Calculated properties

trigonal Bi2 Li2 Th1 (space group #164) by DFT (r2SCAN) => formation energy from the elements -0.73 eV per atom
orthorhombic K3 Nb1 O2 S1 Se1 (space group #36) by hybrid DFT (HSE06) => energy relative to the ordered Cm structure 0.427 meV per atom
monoclinic Mo2 S4 V1 (space group #12) by SCAN => electronic density of states near the Fermi level (within about 0.2 eV) 0.324 states/eV per atom, spin polarisation near the Fermi level 23.72 %, largest atomic spin magnetic moment 2.268 Bohr magnetons
Hf4Zr2FeAs2 (space group Amm2) by DFT (LDA) => electronic density of states near the Fermi level (within about 0.2 eV) 0.904 states/eV per atom
VNiGe (space group P-62m) by DFT-PBEsol => electronic density of states near the Fermi level (within about 0.2 eV) 0.993 states/eV per atom, spin polarisation near the Fermi level 23.13 %, largest atomic spin magnetic moment 0.503 Bohr magnetons, relative total energy (Pnma phase taken as zero) 24.67 meV per atom
La2PdPtGe2N2 (space group P-4m2), +1.6% uniaxial strain along [110], other dimensions held by DFT (r2SCAN) => average nearest-neighbor distance 2.157 Å, smallest first-neighbour distance of germanium 1.892 Å, longest Ge bond length in the first coordination shell 1.892 Å
monoclinic Ca1 O6 V2 (space group #12), (001) biaxial strain, ε = -2.4% by DFT-PBEsol => strain energy E$_{s}$ 5.079 meV per atom, mean in-plane normal stress in the tension-positive convention -2.101 GPa
orthorhombic ordered Hg$_{0.75}$Zn$_{0.25}$Se (space group #38), (100) biaxial strain, ε = +1% by DFT-PBEsol => strain energy E$_{s}$ 1.303 meV per atom, mean in-plane normal stress in the tension-positive convention 0.832 GPa
cubic Co1 Pt7 (space group #225), AFM stacking of FM (111) layers by DFT-PBEsol => mean atomic volume 14.6 Å^3/atom
cubic Al1 Ni1 Pt1 Ru1 (space group #216) by hybrid DFT (HSE06) => calculated band-gap energy 0.00 eV
C30H12O4 (space group P-1), at 6 GPa by rVV10 => mean atomic volume 7.9 Å^3/atom; vs expt.: C30H12O4 (P-1) at ambient pressure: volume = 9.64 Å³/atom (100 K, diffraction)
ScZn3AlO6 (space group R3m), -2.25% biaxial strain in the (11-20) plane, other dimensions held by hybrid DFT (HSE06) => calculated direct band gap 4.012 eV, strain energy E$_{s}$ 15.33 meV per atom, mean in-plane normal stress in the tension-positive convention -9.703 GPa
tetragonal Co5 Cu1 Pt1 (space group #107), [110], [001] shear strain component = +0.75% by DFT-PBEsol => electronic density of states near the Fermi level (within about 0.2 eV) 1.023 states/eV per atom, spin polarisation near the Fermi level -65.78 %, largest atomic spin magnetic moment 1.723 Bohr magnetons, strain energy E$_{s}$ 0.308 meV per atom, shear stress σ$_{s}$ 1.163 GPa
hexagonal Co3 Ni1 (space group #187) by AM05 => net spin moment 1.35 Bohr magnetons per atom
tetragonal Nb5 Se4 (space group #87) by r2SCAN+D3(BJ) => calculated band-gap energy 0.00 eV; vs expt.: band gap = 0 eV (a metal, no gap)
monoclinic F2 Nb1 O8 Sn2 V1 (space group #8) by hybrid DFT (HSE06) => mean bond length between the Sn site and its 8 nearest neighbours 2.397 Å
orthorhombic ordered Hg$_{0.25}$Zn$_{0.75}$Se$_{0.5}$Te$_{0.5}$ (space group #25) by optB88-vdW => mean atomic volume 28.9 Å^3/atom
trigonal Mo2 N4 Nb1 Ti1 (space group #164) by DFT-PBEsol => mean atomic volume 9.9 Å^3/atom
tetragonal Co1 Ni3 Pt4 (space group #139) by PBEsol+DMFT => largest local d moment surviving at long times in the paramagnet 1.392 Bohr magnetons, maximum instantaneous local moment of a d shell 1.841 Bohr magnetons, QP mass enhancement 2.040
monoclinic Ba1 O3 Sr2 (space group #12) by MACE-MPA-0 (machine-learned potential) => formation energy from the elements -2.75 eV per atom
monoclinic Hf1 Se1 Ta1 Te3 (space group #6), (001) biaxial strain, ε = -2% by r2SCAN+rVV10 => electronic density of states near the Fermi level (within about 0.2 eV) 0.433 states/eV per atom, strain energy E$_{s}$ 8.168 meV per atom, mean in-plane normal stress in the tension-positive convention -2.494 GPa
cubic ordered Ta$_{0.5}$Nb$_{0.5}$W (space group #225) by PET-MAD-S 1.6 (machine-learned potential) (remark: without LO-TO splitting) => top zone-centre optical mode 193 cm⁻¹
monoclinic C$_{3}$H$_{8}$ClNO$_{4}$ (space group #14), 1 GPa by HSE06+D3 => longest N bond length in the first coordination shell 1.029 Å, volume change -5.506 %
monoclinic Mg2 O4 Sn1 Zn1 (space group #10), 8 GPa by TM => mean atomic volume 10.7 Å^3/atom